Simulation summary

[r2SCAN+D3(BJ)] BaAl2B2O7 in R32 (remark: doubtful: it includes the strain energy of another functional's geometry): formation energy = -3.1 eV per atom
[r2SCAN-L] RhCu2Al3 in P4/mmm: formation energy = -0.5 eV per atom
[HSE06 hybrid DFT] In3Ga2AsBi4 in Imm2 (remark: doubtful: it includes the strain energy of another functional's geometry): formation energy = -0.1 eV per atom
[PET-OMAD-S (machine-learned potential)] La2Au3Ga in Pmm2 (remark: doubtful: it relaxed to a cell whose proportions differ from the given one's by over 8%): formation energy = -0.8 eV per atom
[MS-PBEl] Li5InO4 in P2/m: formation energy = -1.8 eV per atom
[r2SCAN+D3(BJ)-ATM] LaLuNb2O8 in Cm (remark: doubtful: it includes the strain energy of another functional's geometry): formation energy = -3.4 eV per atom
[DFT-LDA] Ta5Rh2 in I4/mmm (remark: doubtful: it includes the strain energy of another functional's geometry): formation energy = -0.2 eV per atom
[optB88-vdW] YAu2 in I4/mmm: formation energy = -1.0 eV per atom [experiment: formation enthalpy -0.8768 eV/atom (high-temperature direct synthesis calorimetry)]